TlAgSe (thallium silver selenide) (#129) by BEEF-vdW -> volume per atom 27.7 Å^3/atom; vs measured: TlAgSe (Pnma): volume 25.11 Å³/atom (diffraction)